First-principles data

Crystal & Space group & Case & Functional & Remark & Result & experiment \\
\hline
Sc$_{4}$O$_{4}$SeS & P$\bar{6}$m2, hexagonal & - & r2SCAN+rVV10 & - & volume 14 Å³/atom & - \\
CsAu$_{4}$Sn$_{2}$ & Fmm2, orthorhombic & - & r²SCAN & - & volume 27 Å³/atom & - \\
SiO2: α-quartz with 1 C and 2 H added, in charge state +2, structure f83f24 & - & - & our DFT code (PBEsol) & - & energy from the start -4.20 eV & - \\
MnP-type WP & Pnma, orthorhombic & - & PBEsol & - & net moment 0.0 μB/atom & - \\
Al$_{11}$Ga$_{25}$N$_{36}$:(Ba–S) & - & - & VASP (PBE+U) & - & level above the valence edge 1.142 eV; DLTS peak temperature 575 K; luminescence energy 2.19 eV; radiative electron capture coefficient 0.699 10⁻¹³ cm³/s & - \\
Ba2PdAg & Amm2 & - & r²SCAN & - & volume 33 Å³/atom & - \\
CsAcTe$_{2}$ & R$\bar{3}$m, rhombohedral & - & HSE06 & - & calculated least direct gap 2.89 eV & - \\
Y$_{5}$IrPt$_{2}$As$_{2}$ & Cmcm, orthorhombic & spin polarisation off & r2SCAN+rVV10 & - & density 8.55 g/cm³; cohesive energy 6.14 eV/atom; states at Fermi level 0.473 per eV per atom & - \\
Ba$_{2}$H$_{2}$Te & I4/mmm, tetragonal & - & r²SCAN & - & energy above competing phases 0 meV/atom & - \\
BaBe2N2 & I4/mcm & - & r2SCAN+rVV10 & - & volume 13 Å³/atom & - \\
YMgNi & P$\bar{6}$2m, hexagonal & interstitial hydrogen & r²SCAN & - & binding energy of one added H atom 0.77 eV; volume that one added H atom takes up 2.4 Å³; change of the cell's net moment with one H atom added 0.00 μB & - \\
MgCd5As2Cl6 & P-3m1 & - & r2SCAN+rVV10 & - & net moment 0.0 μB/atom & - \\
silicon containing 10^19.75 Ga atoms/cm³ and 10^16 P atoms/cm³, heat-treated at 600 °C following growth in a 10^−4 bar hydrogen ambient at 1200 °C & - & - & our DFT code (r2SCAN) & in holes, at the solubility limit & log10 of the doping limit per cm³ 20.51 & - \\
Na8AuSc7O16 & C2/m & - & r²SCAN & - & energy above competing phases 43 meV/atom & - \\
Mg$_{3}$ZnO$_{4}$ & P4/mmm, tetragonal & - & HSE06 & - & calculated least direct gap 5.38 eV & - \\
FeOBr & Pmmn, orthorhombic & - & r2SCAN+rVV10 & - & calculated least direct gap 1.34 eV & - \\
RbCu$_{5}$S$_{3}$ & P1, triclinic & spin polarisation off & r²SCAN & - & density 5.01 g/cm³; cohesive energy 3.64 eV/atom & - \\
Nb5Si3 & P63/mcm & - & r²SCAN & - & volume 16 Å³/atom & Nb5Si3 (I4/mcm): volume 16.03 Å³/atom (diffraction) \\
ZrTcSi & P$\bar{6}$2m, hexagonal & - & PBEsol & - & volume 16 Å³/atom & - \\
BeGaPTe & P3m1 & - & HSE06 & - & calculated band gap 1.9 eV & - \\
Au on BeTe-capped GaAs(110) (cap thickness: 3 atomic layers) & - & - & PBEsol & - & log10 of the density of mid-gap states 13.59 per eV and cm²; work of separation 1.42 J/m² & - \\
Sr$_{2}$BiI$_{2}$ & P$\bar{3}$m1, trigonal & - & rev-vdW-DF2 & - & net moment 0.0 μB/atom & - \\
Rb$_{2}$NaGaF$_{6}$:Cr3+ (7 GPa) & - & - & our DFT code and PySCF (periodic CASCI) & - & ²E level 1.945 eV; ⁴T2 absorption 1.966 eV; Stokes shift of ⁴T2 0.367 eV; emission energy 1.598 eV & - \\
ZnWO4 & P2/c & - & HSE06 & - & calculated band gap 4.4 eV & - \\
CaRh$_{3}$B$_{2}$ & P6/mmm, hexagonal & (10$\bar{1}$0)-oriented surface & PET-MAD (on structures that it relaxed, not DFT) & - & barrier to splitting gaseous N2 by a learned potential, which relaxed the structures 1.06 eV; barrier to splitting adsorbed N2 by a learned potential, which relaxed the structures 2.17 eV & - \\
TaNbO$_{2}$N$_{2}$ & P$\bar{1}$, triclinic & (100)-oriented surface & r2SCAN+rVV10 & - & ionization energy 7.0 eV & - \\
ZrIrAl$_{5}$ & P4/mmm, tetragonal & - & r²SCAN & - & calculated band gap 0.0 eV & - \\
Cu2Ga2Al & P-3m1 & (0001) surface & r²SCAN & - & surface energy 0.8 J/m2 & - \\
Ni$_{3}$Be$_{2}$Si & Cmcm, orthorhombic & - & a learned potential, on a structure that the potential relaxed and DFT didn't & - & volume by a learned potential, on a structure that it relaxed and DFT didn't 9.50 Å³ per atom; formation energy by a learned potential, on a structure that it relaxed and DFT didn't -0.495 eV per atom; energy above rivals by a learned potential, on a structure that it relaxed and DFT didn't 5 meV per atom & - \\
FeCoAs$_{2}$ & Pmn2$_{1}$, orthorhombic & - & r²SCAN & - & energy of formation -0.1 eV/atom & - \\
lucabindiite (KAs$_{4}$O$_{6}$Cl) & - & - & DD-r2SCANH with spin-orbit coupling & - & calculated band gap 5.8 eV & - \\
Mg(OH)2 & R-3m & - & HSE06 & - & calculated least direct gap 6.11 eV & - \\